Calculated properties

Zn2SiO4 (I-42m, #121) was studied in AM05+U, where its volume equals 11.6 A^3/atom. As measured, Zn2SiO4 (R-3) has a volume of 12.46 Å³/atom (diffraction). Within hybrid DFT (HSE06), RbVOCl4 (C2) is found to have an incompressibility of 6 GPa. Within DFT (r2SCAN), ordered Ba0.5Sr0.5AgP (P-3m1, #164) is found to have a lowest ω_opt(Γ) (< 0 if imaginary) of 75.38 cm^-1. Within hybrid DFT (HSE06), ordered Mg0.5Zn0.5S0.75Se0.25 (R3m, #160) (same cell size and shape as Cd2Zn2S3Se) is found to have a theoretical VBM–CBM gap of 2.66 eV. Ti3CoPt2Ge3 (R32, #155) was studied in DFT-LDA (remark: doubtful: it includes the strain energy of another functional's geometry), where its E_f equals -0.76 eV/atom. SrIr3Ga2 (P6/mmm, #191) was studied in PET-OMAD-S (machine-learned potential), where its isotropic shear modulus μ (Hill approximation) equals 77.63 GPa, its Young's modulus (Voigt–Reuss–Hill average) equals 201.1 GPa, its C11 equals 247.7 GPa, its C12 equals 92.92 GPa, its C13 equals 128.4 GPa and its C33 equals 294.4 GPa. Within PBEsol+DMFT, ordered Mo0.25W0.75 (Immm, #71) (same cell size and shape as TaW3) is found to have a maximum dynamically screened moment of a d shell in the paramagnetic state of 0.111 μB, a highest instantaneous on-site magnetic moment of the d electrons of 1.719 μB and a quasiparticle mass renormalisation of 1.027. Within WC, WGe (P4/nmm, #129) is found to have a theoretical VBM–CBM gap of 0.00 eV. Within hybrid DFT (HSE06), ordered Ga0.75Al0.25P0.5Sb0.5 (R3m, #160) is found to have a theoretical minimum direct energy gap of 0.297 eV. half-Heusler TiIrAs ((001) in-plane biaxial strain of +1%) was studied in PBE0, where its theoretical VBM–CBM gap equals 2.11 eV. ordered Ga0.6In0.4Bi (I-4m2, #119) ((100) in-plane biaxial strain of +2.4%, no out-of-plane cell relaxation) was studied in r2SCAN+SOC, where its DOS within ~0.2 eV of E_F equals 0.133 states/eV per atom. Mg2Pd2Al (Immm, #71) was studied in DFT (r2SCAN), where its E_f equals -0.65 eV/atom. Within hybrid DFT (HSE06), beta-HgS (F-43m, #216) is found to have a theoretical minimum direct energy gap of 0.462 eV. Measurements on HgS (F-43m) find an optical gap of 0.54 eV (film, absorption edge from transmission and reflection). In2Ga3AsBi4 (R3m) was studied in vdW-DF-cx (remark: doubtful: it includes the strain energy of another functional's geometry), where its E_f equals 0.09 eV/atom. ordered PbCdS1.5Te0.5 (Cm, #8) was studied in hybrid DFT (HSE06) (remark: doubtful: the k-points may have missed a band edge, or a crossing of bands), where its theoretical VBM–CBM gap equals 1.29 eV. Within hybrid DFT (HSE06), Ta2SiC (R-3m) is found to have a lowest ω_opt(Γ) (< 0 if imaginary) of 114.2 cm^-1. MnCu8 (I4/mmm, #139) was studied in DFT-LDA (remark: not the ground state), where its total magnetic moment per atom equals 0.43 Bohr magnetons per atom. Within LAK, ordered Mo0.5W0.5GeSi (Cmmm, #65) is found to have a volume of 14.5 A^3/atom. Within DFT (PBEsol), GaAlAsN (P3m1, #156) (remark: without LO-TO splitting) is found to have a highest-frequency Γ mode without LO–TO splitting of 661 cm^-1. Within r2SCAN+rVV10, MgZrIrTl (F-43m, #216) is found to have a volume of 18.2 A^3/atom. LaRu2SiP (I4mm, #107) was studied in AM05, where its volume equals 16.8 A^3/atom. Within SCAN0, ordered HgSn0.5Ge0.5P2 (I-4, #82) is found to have a volume of 23.2 A^3/atom. AlB3As4 (R3m, #160) was studied in DFT (PBEsol), where its volume equals 15.6 A^3/atom. TiIn (P21/m) was studied in DFT (r2SCAN), where its density equals 7.064 g/cm^3, its mean nearest-neighbor separation equals 2.899 Å, its unit-cell parameter a equals 3.021 Å, its b-axis length equals 4.894 Å, its unit-cell parameter c equals 5.172 Å and its lattice angle β of the conventional cell equals 90.00 degrees. Sc2Cu3Zn (P-3m1, #164) was studied in DFT (PBEsol), where its lowest ω_opt(Γ) (< 0 if imaginary) equals 74.94 cm^-1. CoFe8 (I4/mmm) was studied in DFT (PBEsol), where its lowest ω_opt(Γ) (< 0 if imaginary) equals 201.6 cm^-1. Within hybrid DFT (HSE06), Sc3WO (Pm-3m) (on the lattice of Sc3NbO) is found to have a DOS within ~0.2 eV of E_F of 0.589 states/eV per atom. Cd2Be3STe4 (R3m) was studied in DFT (PBEsol), where its lowest ω_opt(Γ) (< 0 if imaginary) equals 28.70 cm^-1. Within DFT (PBEsol), TaRhNiCu (I-4m2) is found to have a lowest ω_opt(Γ) (< 0 if imaginary) of 148.5 cm^-1. Within DFT (PBEsol), Mg3PI3 (Pm, #6) (remark: doubtful) is found to have a m_h* (harmonic average over directions) of 0.621 m₀. BaPdInGa (R3m, #160) was studied in N12, where its volume equals 26.3 A^3/atom. Within vdW-DF-C09, W2MoRu (Fm-3m, #225) is found to have a volume of 15.2 A^3/atom.